## Y₂SiS (R3̄m, rhombohedral)
PBEsol results
density of states within about 0.2 eV of the Fermi level: 0.319 states/eV per atom
mean Fermi velocity: 4.348 10⁵ m/s
shear modulus (Hill average): 41.47 GPa
Young's modulus (Hill average): 106.0 GPa
elastic constant C11: 119.8 GPa
elastic constant C12: 55.29 GPa

## CuAl₅ (C2/m, monoclinic)
PBEsol results
density of states within about 0.2 eV of the Fermi level: 0.395 states/eV per atom
shear modulus (Hill average): 35.27 GPa
Young's modulus (Hill average): 94.19 GPa
resistivity times mean free path, ρλ (mean over directions): 6.459 10⁻¹⁶ Ω m²
Poisson's ratio (Hill average): 0.335
longitudinal speed of sound in a polycrystal: 6.280 km/s

## VRu₃ (Pmm2, orthorhombic)
PBEsol results
density of states within about 0.2 eV of the Fermi level: 1.062 states/eV per atom
mean Fermi velocity: 3.239 10⁵ m/s
shear modulus (Hill average): 136.8 GPa
Young's modulus (Hill average): 357.3 GPa
Drude plasma energy (mean over directions): 5.676 eV
resistivity times mean free path, ρλ (mean over directions): 6.630 10⁻¹⁶ Ω m²

## Ba₂Rh₂Si₃Ge₃ (C2, monoclinic), -0.75% uniaxial strain along [001]
BEEF-vdW results
density of states within about 0.2 eV of the Fermi level: 0.429 states/eV per atom
energy relative to the unstrained cell: 0.435 meV/atom
uniaxial stress, positive in tension: -0.805 GPa

## ZnLa2VO6 (R-3)
PBEsol results
density of states within about 0.2 eV of the Fermi level: 0.484 states/eV per atom
spin polarisation near the Fermi level: 100 %
largest spin moment on one atom: 0.787 μB

## TiNbAlC (P-6m2)
TPSS results
density of states within about 0.2 eV of the Fermi level: 0.348 states/eV per atom

## LaCo2Ge2 (I4/mmm), on the lattice of LaAu2Ge2
mBEEF results
density of states within about 0.2 eV of the Fermi level: 0.571 states/eV per atom
spin polarisation near the Fermi level: -11.37 %
largest spin moment on one atom: 1.562 μB

## VPt (P4/mmm, tetragonal), +2% uniaxial strain along [001]
r2SCAN-L results
density of states within about 0.2 eV of the Fermi level: 0.728 states/eV per atom
mean Fermi velocity: 4.452 10⁵ m/s
energy relative to the unstrained cell: 5.941 meV/atom
uniaxial stress, positive in tension: 6.824 GPa

## BaMgCu (P4/nmm, tetragonal)
r2SCAN results
density of states within about 0.2 eV of the Fermi level: 0.750 states/eV per atom

## MnIn (P6/mmm, hexagonal), -2% uniaxial strain along [11-20]
PBEsol results
density of states within about 0.2 eV of the Fermi level: 1.009 states/eV per atom
spin polarisation near the Fermi level: -46.40 %
largest spin moment on one atom: 2.859 μB
energy relative to the unstrained cell: 1.569 meV/atom
uniaxial stress, positive in tension: -1.655 GPa

## CV₂ (P3̄m1, trigonal), +1.8% shear strain between [0001] and [1-100]
LDA results
density of states within about 0.2 eV of the Fermi level: 0.548 states/eV per atom
mean Fermi velocity: 2.254 10⁵ m/s
energy relative to the unstrained cell: -0.128 meV/atom
shear stress: -0.223 GPa

## ScAgGa₂ (P4/mmm, tetragonal)
OFR2 results
density of states within about 0.2 eV of the Fermi level: 0.473 states/eV per atom
mean Fermi velocity: 6.741 10⁵ m/s

## Li₂CuAs (P6₃/mmc, hexagonal)
HSEsol results
density of states within about 0.2 eV of the Fermi level: 0.055 states/eV per atom

## TiV₃In₂C₂ (P3m1, trigonal)
HSE06 results
density of states within about 0.2 eV of the Fermi level: 0.357 states/eV per atom

## Ca₄Pt₂FeNiN₂ (I4/mmm, tetragonal)
EV93 results
density of states within about 0.2 eV of the Fermi level: 0.332 states/eV per atom
spin polarisation near the Fermi level: 20.63 %
largest spin moment on one atom: 2.166 μB

## HfV₃N₄ (Pmm2, orthorhombic)
MS0 results
density of states within about 0.2 eV of the Fermi level: 0.473 states/eV per atom

## InMnO3 (P63/mmc), at 3 GPa
PBEsol results
density of states within about 0.2 eV of the Fermi level: 0.156 states/eV per atom
spin polarisation near the Fermi level: -25.01 %
largest spin moment on one atom: 3.089 μB
observed: InMnO3 (P63cm): ordered moment 3.25 μB (for Mn, at 1.5 K, by neutron diffraction, on a powder)

## nickel germanide (P2₁3, cubic)
r2SCAN results
remark: doubtful: the average over energy may be far from the value at the Fermi level itself, and can even change the other way
density of states within about 0.2 eV of the Fermi level: 0.392 states/eV per atom

## SrLaSi₂ (Cmcm, orthorhombic)
HSE06 results
density of states within about 0.2 eV of the Fermi level: 0.477 states/eV per atom

## TaRhCo (P6₃/mmc, hexagonal)
PBEsol results
density of states within about 0.2 eV of the Fermi level: 0.925 states/eV per atom

## WSnS₂Se₂ (P3̄m1, trigonal)
BEEF-vdW results
density of states within about 0.2 eV of the Fermi level: 0.266 states/eV per atom

## Ti₂Li (I4/mmm, tetragonal)
HISS results
density of states within about 0.2 eV of the Fermi level: 0.319 states/eV per atom
mean Fermi velocity: 4.803 10⁵ m/s

## SbP₃ (R32, rhombohedral), on the lattice of AsP3
PBEsol results
density of states within about 0.2 eV of the Fermi level: 0.456 states/eV per atom
mean Fermi velocity: 6.043 10⁵ m/s

## CuAu-type NiPt
HSEsol results
density of states within about 0.2 eV of the Fermi level: 0.365 states/eV per atom
spin polarisation near the Fermi level: -39.54 %
largest spin moment on one atom: 1.255 μB
observed: Ni0.5Pt0.5 (alloy, Fm-3m): ordered moment 0.28 μB (for Ni, magnetic diffuse neutron scattering)